First-principles data

compound & symmetry & system & expt. & theory & E_vac − E_VBM [eV] \\
\hline
wurtzite GaP & P63mc & (10-10) surface, 10.1 Å film & GaP (F-43m): ionisation energy 5.86 eV & PBE0@PBE & 6.04 \\
Si3Ge2Sn & P3m1 & (11-20) surface, 4.0 Å film, hydrogen-capped & - & PBEsol & 4.99 \\
rutile TiO2 & P42/mnm & (001) surface, 8.8 Å film & ionisation energy 7.36 eV (single crystal, (001) face, photoelectron spectroscopy) & PBE+U & 6.31 \\
Ga₂NP & P3m1, #156 & (112̄0) surface plane, 3.5 Å thick & - & r2SCAN & 5.69 \\